Formula, Symmetry, observed, Method, Remark, Maximum zone-center phonon frequency (no LO-TO splitting) [cm⁻¹]
Mg5ScAl7Si5N18, "P1, #1", -, r2SCAN meta-GGA, without LO-TO splitting, 1013
Li2SiS3, "Cmc21, #36", -, r2SCAN+rVV10, without LO-TO splitting, 595
SrVO2N, "P4mm, #99", -, r2SCAN meta-GGA, without LO-TO splitting, 983
K2GeO2S, "C2/m, #12", -, r2SCAN meta-GGA, without LO-TO splitting, 783
germanium disulphide-II, -, -, r2SCAN+rVV10, without LO-TO splitting, 407
Cs2W2O7, C2/c, -, r2SCAN meta-GGA, without LO-TO splitting, 983
NaTlIn2Se4, I422, -, r2SCAN+rVV10, without LO-TO splitting, 238
CsNb(PO4)2, C2/m, -, r2SCAN meta-GGA, without LO-TO splitting, 1281
BaSrMg2S4, Cm, -, r2SCAN+rVV10, without LO-TO splitting, 408
vacancy-ordered double perovskite rubidium hexachlorotellurate(IV), -, "highest zone-centre phonon = 300 cm⁻¹ (powder, Raman)", r2SCAN+rVV10, without LO-TO splitting, 297
Na2SiP2, "Ibam, #72", -, r2SCAN+rVV10, without LO-TO splitting, 505
Ga2TeS2, "I41md, #109", -, r2SCAN+rVV10, without LO-TO splitting, 392
LiScSe2, "I41/amd, #141", -, r2SCAN+rVV10, without LO-TO splitting, 254
NaIOF4, "I4, #79", -, r2SCAN meta-GGA, without LO-TO splitting, 948
lutetium oxide bromide, "P4/nmm, #129", -, r2SCAN meta-GGA, without LO-TO splitting, 579
TiIrP, "F-43m, #216", -, r2SCAN+rVV10, without LO-TO splitting, 297
tetragonal barium dicarbide, "I4/mmm, #139", highest zone-centre phonon = 1832 cm⁻¹ (powder), HSE06 hybrid DFT, without LO-TO splitting, 1923
YTeI, "Pmmn, #59", -, r2SCAN+rVV10, without LO-TO splitting, 185
KTi2N3, P-3m1, -, DFT (PBEsol), without LO-TO splitting, 669
TaO2(ClO2), Cc, -, r2SCAN+rVV10, without LO-TO splitting, 951
Ho9Ti6TaO28, "P1, #1", -, r2SCAN meta-GGA, without LO-TO splitting, 852
zirconium chloride, "Cmmm, #65", -, r2SCAN+rVV10, without LO-TO splitting, 373
CaZrF6, Cmme, "CaZrF6 (Fm-3m): highest zone-centre phonon = 637 cm⁻¹ (powder, 295 K, micro-Raman)", r2SCAN meta-GGA, without LO-TO splitting, 594
BaLa2MgO5, "I4/mcm, #140", -, r2SCAN meta-GGA, without LO-TO splitting, 623